Calculated properties

[DFT-r2SCAN] K2ClI (P4/mmm): static dielectric constant = 9.7
[GFN1-xTB (tight binding)] CSi3 (R3m): lowest optical phonon at the zone centre (negative if imaginary) = 133.7 cm⁻¹
[MACE-MPA-0 (machine-learned potential)] Li3Ag3PAs (P3m1): elastic constant C44 = 14.48 GPa
[vdW-DF-cx] Li2PbSn (P4/mmm), -3% uniaxial strain along [110] (remark: without LO-TO splitting): highest zone-center phonon frequency = 284 cm-1
[HSE06@PBE] InGaN2 (P3m1), -0.75% biaxial strain in the (0001) plane: computed smallest direct gap = 1.480 eV; vs lab value: In0.5Ga0.5N (alloy, wurtzite, P63mc): band gap = 1.75 eV (film, 295 K, optical absorption)
[revPBE] CoPd2Pt (Cm): net magnetic moment = 0.74 μB/atom
[DFT (LDA)] NiAgCo2 (P4/mmm): density of states within about 0.2 eV of the Fermi level = 1.533 states/eV per atom, spin polarisation near the Fermi level = -80.06 %, largest spin moment on one atom = 1.732 μB
[optB88-vdW] SnPt2Se6 (P-3m1), +1% biaxial strain in the (0001) plane: computed band gap = 0.00 eV
[DFT-r2SCAN] Zr4HfO10 (Immm), at 3 GPa: lattice constant a = 3.581 Å, lattice constant b = 5.064 Å, lattice constant c = 17.90 Å, density = 7.195 g/cm³, mean distance to the nearest neighbour = 2.189 Å, shortest distance from Zr to its first shell of neighbours = 2.193 Å
[SevenNet-0 (machine-learned potential)] SnGeSi6 (P-42m), at 1.5 GPa: lowest optical phonon at the zone centre (negative if imaginary) = 106.8 cm⁻¹
[DFT-PBEsol] infinite-layer SrFeO2 (P4/mmm): density of states within about 0.2 eV of the Fermi level = 0.485 states/eV per atom, mean Fermi velocity = 3.257 10⁵ m/s, spin polarisation near the Fermi level = -68.73 %, largest spin moment on one atom = 2.934 μB; vs lab value: ordered moment = 3.6 μB (for Fe, at 10 K, by neutron diffraction, on a powder)
[DFT-PBEsol] MgAl2HfO6 (P4/mmm) (remark: doubtful): hole mass (harmonic mean over directions) = 1.789 m_e
[Buckingham (force field)] brookite titanium dioxide (Pbca): volume = 10.6 Å³/atom; vs lab value: volume = 10.72 Å³/atom (diffraction)
[r2SCAN+rVV10] Ti2CTe2 (I4/mmm): volume = 22.6 Å³/atom
[r2SCAN+rVV10] PtTe2 (P-3m1), at 3 GPa (remark: doubtful): mean Fermi velocity = 5.889 10⁵ m/s
[DFT-PBEsol] Cd2Mn2SeTe3 (Cm): volume = 30.5 Å³/atom
[DFT (LDA)] diiron boride (I4/mcm) (remark: doubtful): density of states within about 0.2 eV of the Fermi level = 1.057 states/eV per atom, spin polarisation near the Fermi level = 18.34 %
[SevenNet-0+D3(BJ) (machine-learned potential)] MgZnIr4O8 (F-43m): lowest optical phonon at the zone centre (negative if imaginary) = -58.64 cm⁻¹
[SevenNet-l3i5 (machine-learned potential)] Ni4GeSi3 (Pm): volume = 12.5 Å³/atom
[DFT-PBE] Ti2Ta2Si3Ge (Pmm2): density of states within about 0.2 eV of the Fermi level = 0.503 states/eV per atom
[WC] Sr2TiSnO6 (Fm-3m): volume = 12.6 Å³/atom
[optB86b-vdW] alpha-tin monoxide (P4/nmm): shear modulus (Hill average) = 26.25 GPa, Young's modulus (Hill average) = 65.47 GPa, elastic constant C11 = 98.97 GPa, elastic constant C12 = 88.54 GPa, elastic constant C13 = 16.03 GPa, elastic constant C33 = 38.27 GPa
[DFT-PBEsol] K4BiAsCl12 (R-3m): formation energy = -1.30 eV/atom
[DFT (LDA)] TlInSb2 (P4/mmm): computed band gap = 0.00 eV
[rVV10] InBN2 (Amm2): volume = 13.6 Å³/atom
[DFT-PBE] ZrTa3Si2 (Pmc21), +1.5% biaxial strain in the (001) plane: longest distance from Zr to its first shell of neighbours = 3.433 Å, strain normal to the (001) plane = -1.159 %
[DFT-r2SCAN] antiperovskite Cr3GaN, -2.4% biaxial strain in the (001) plane: density of states within about 0.2 eV of the Fermi level = 0.873 states/eV per atom, energy relative to the unstrained cell = 24.54 meV/atom, mean in-plane stress, positive in tension = -15.79 GPa
[DFT-PBEsol] FeNiB (Ima2), +2.4% biaxial strain in the (001) plane (remark: doubtful): energy relative to the unstrained cell = 11.49 meV/atom
[PET-OMat-S+D3(BJ) (machine-learned potential)] TaNbSb2 (P1), P1 order: transverse speed of sound in a polycrystal = 2.514 km/s, elastic Debye temperature = 304.1 K
[PET-OMat-S (machine-learned potential)] HfTaGa4 (Pmmm): formation energy = -0.13 eV/atom
[DFT (LDA)] In2Ga2AlN5 (R3m): mean electron effective mass = 0.26 m_e
[DFT-PBE] TiCrC2 (R-3m): density of states within about 0.2 eV of the Fermi level = 0.475 states/eV per atom, mean Fermi velocity = 2.893 10⁵ m/s